carbon diselenide (space group Pnma)
functional: DD-r2SCANH
calculated band gap: 4.41 eV

C10H8BrSb3O2 (space group P21/m)
functional: rVV10
remark: without LO-TO splitting
highest zone-center phonon frequency: 3106 cm-1

Rh5Hf3 (space group Pbam)
functional: HSE06
bulk modulus: 209 GPa

Fe2S3N (space group C2/m), C2/m order with 50% unlike pairs
functional: PET-OMat-S (machine-learned potential)
transverse speed of sound in a polycrystal: 5.055 km/s
elastic Debye temperature: 726.2 K

AlZnBa2 (space group Imm2), biaxially strained by -2.25% in the (100) plane
functional: r2SCAN
remark: doubtful: the k-mesh, or the interpolation on it, may be too coarse
density of states within about 0.2 eV of the Fermi level: 0.789 states/eV per atom
mean Fermi velocity: 3.763 10⁵ m/s
energy relative to the unstrained cell: 6.995 meV/atom

ZrScP2 (space group P4/mmm)
functional: RPA@r2SCAN
energy relative to the R-3m order: -1.620 meV/atom

L21 SnPd2Mn
functional: LDA
formation energy: -0.27 eV/atom

Ga2Ru (space group Fddd), biaxially strained by -0.5% in the (001) plane
functional: PBEsol
remark: doubtful: the gap is so narrow that the bands may be crossed or inverted
calculated band gap: 0.10 eV
expt.: unstrained Ga2Ru (Fddd): band gap = 0.36 eV (polycrystal, 95% dense, Arrhenius fit of resistivity above 500 K)

Ni9PtFe2 (space group P4/mmm)
functional: EAM (force field)
shear modulus (Hill average): 70.77 GPa
Young's modulus (Hill average): 187.2 GPa
elastic constant C11: 228.1 GPa
elastic constant C12: 150.5 GPa
elastic constant C13: 154.3 GPa
elastic constant C33: 211.8 GPa

C2I4O2Pt2 (space group C2/c), biaxially strained by -2.25% in the (001) plane
functional: r2SCAN+D3(BJ)
remark: doubtful
hole mass (harmonic mean over directions): 2.310 m_e

Rh4Co (space group I4/m)
functional: r2SCAN
density: 11.72 g/cm³
mean distance to the nearest neighbour: 2.631 Å
lattice constant a: 5.934 Å
lattice constant c: 3.787 Å
mean distance from the Co site to its 12 nearest neighbours: 2.655 Å

AuK3Cs2O2Te (space group P-4m2)
functional: r2SCAN+D3(BJ)-ATM
calculated smallest direct gap: 1.612 eV

In3B2SbAs4 (space group Imm2), uniaxial [100] strain of -1.2%
functional: PET-OMAD-S (machine-learned potential)
volume: 22.5 Å³/atom

NiPdCoFe3 (space group P4mm)
functional: EAM (force field)
remark: doubtful: it relaxed to a cell whose proportions differ from the given one's by over 8%
shear modulus (Hill average): 54.39 GPa
Young's modulus (Hill average): 146.9 GPa
elastic constant C11: 195.1 GPa
elastic constant C12: 153.8 GPa
elastic constant C13: 150.9 GPa
elastic constant C33: 176.7 GPa

molybdenum monocarbide (space group P63/mmc)
functional: PBEsol
bulk modulus: 366 GPa

Nb2CaS6 (space group C2/m), uniaxial [100] strain of -3%
functional: HSE06
volume: 24.1 Å³/atom

Pt4Rb2SeS5 (space group Cm)
functional: r2SCANh
calculated band gap: 1.99 eV

C10H8I2N2Pt (space group C2/c), at 2 GPa
functional: HSE06+D3
calculated smallest direct gap: 2.463 eV

BiZnNaSb (space group I4/mmm)
functional: PET-OMat-S (machine-learned potential)
bulk modulus: 23 GPa

Na4Au2I5Cl (space group C2/m)
functional: AM05
mean electron effective mass: 0.26 m_e

Zn2Sc3Y3N2 (space group R-3m)
functional: r2SCAN
volume: 19.2 Å³/atom

Li3Pt4Mn (space group Pmmm)
functional: MACE-MPA-0 (machine-learned potential)
formation energy: -0.51 eV/atom

ordered AlP0.5As0.5 (space group Pmn21), +2.4% axial strain along [010] at fixed cross-section
functional: OFR2
calculated smallest direct gap: 1.820 eV

IrNdAs (space group I41md), at the lattice parameters of NdIrP
functional: r2SCAN
density of states within about 0.2 eV of the Fermi level: 0.698 states/eV per atom
spin polarisation near the Fermi level: 22.01 %
largest spin moment on one atom: 2.779 μB